First-principles data

Within r2SCAN, Tb2YNi2 (space group C2/m) is found to have an average volume per atom of 22.5 Å^3/atom. Within r2SCAN+rVV10, GaSeZr (space group P4/nmm) is found to have an average volume per atom of 19.2 Å^3/atom. TlAlS2 (space group C2/m) was studied in HSE06, where its average volume per atom equals 27.9 Å^3/atom. GaMg (space group I41/a) was studied in r2SCAN, where its average volume per atom equals 19.0 Å^3/atom. Experiment gives it a volume of 19.16 Å³/atom (diffraction). Within r2SCAN, Ru2AuAl3 (space group Cmmm) is found to have an average volume per atom of 13.9 Å^3/atom. Within PBEsol, CdSmSn (space group Pnma) is found to have an average volume per atom of 25.0 Å^3/atom. BaCu6La2 (space group P6/mmm) was studied in r2SCAN, where its average volume per atom equals 21.7 Å^3/atom. BeO (space group Pbam) was studied in r2SCAN+rVV10, where its average volume per atom equals 6.9 Å^3/atom. When BeO (P63mc) is measured, the volume is 6.90 Å³/atom (diffraction). GeOF2 (space group P21/c) was studied in r2SCAN+rVV10, where its average volume per atom equals 10.6 Å^3/atom. Within PBE, rock-salt CSc (space group Fm-3m) is found to have an average volume per atom of 12.8 Å^3/atom. Within PBE, BaBiCa (space group I4/mmm) is found to have an average volume per atom of 39.9 Å^3/atom. Within r2SCAN, Cu3NiZn (space group Cmmm) is found to have an average volume per atom of 11.5 Å^3/atom. Within PBE, Mo3P (space group I-42m) is found to have an average volume per atom of 14.6 Å^3/atom. In the lab, it shows a volume of 14.46 Å³/atom (173 K, diffraction). TlAc2I2 (space group P-3m1) was studied in vdW-DF-cx, where its average volume per atom equals 41.8 Å^3/atom. La3Au4Ge4 (space group Immm) was studied in PBEsol, where its average volume per atom equals 22.0 Å^3/atom. Within r2SCAN, F6Na3Sc (space group R3) is found to have an average volume per atom of 13.4 Å^3/atom. Experiment gives F6Na3Sc (P21/c) a volume of 13.20 Å³/atom (diffraction). Within PBE, As5RbTh4 (space group R-3m) is found to have an average volume per atom of 29.9 Å^3/atom. Be2F5K (space group P321) was studied in r2SCAN, where its average volume per atom equals 13.2 Å^3/atom. rhombohedral CsGeBr3 (space group R3m) was studied in r2SCAN+rVV10, where its average volume per atom equals 34.8 Å^3/atom. Pr2ZnTiO6 (space group R-3) was studied in r2SCAN, where its average volume per atom equals 12.1 Å^3/atom. Within r2SCAN, CdNi4Y (space group F-43m) is found to have an average volume per atom of 14.1 Å^3/atom. BeHfK3P3 (space group Pmn21) (spin polarisation off) was studied in r2SCAN+rVV10, where its average volume per atom equals 25.1 Å^3/atom. Within r2SCAN+rVV10, CeMgNi4 (space group F-43m) is found to have an average volume per atom of 13.9 Å^3/atom. GeO3Sn (space group R-3) was studied in vdW-DF3-opt2, where its average volume per atom equals 15.1 Å^3/atom. Within r2SCAN, Pt5SiTa (space group P4/mmm) is found to have an average volume per atom of 15.5 Å^3/atom. Ac2ThN2 (space group P-3m1) was studied in r2SCAN, where its average volume per atom equals 24.7 Å^3/atom. Sb2Sc2ThZr (space group P2221) was studied in r2SCAN+rVV10, where its average volume per atom equals 25.3 Å^3/atom. Within r2SCAN, Ti2InN (space group P63/mmc) is found to have an average volume per atom of 14.3 Å^3/atom. Within r2SCAN+rVV10, Cs2I6Pt (space group Fm-3m) is found to have an average volume per atom of 40.4 Å^3/atom. In the lab, it shows a volume of 38.59 Å³/atom (diffraction). Within r2SCAN, IrSi3Th (space group I4mm) is found to have an average volume per atom of 17.7 Å^3/atom. LiBiCdCl6 (space group P312) was studied in r2SCAN+rVV10, where its average volume per atom equals 24.3 Å^3/atom. H6K2Pd (space group Fm-3m) was studied in r2SCAN+rVV10, where its average volume per atom equals 14.5 Å^3/atom.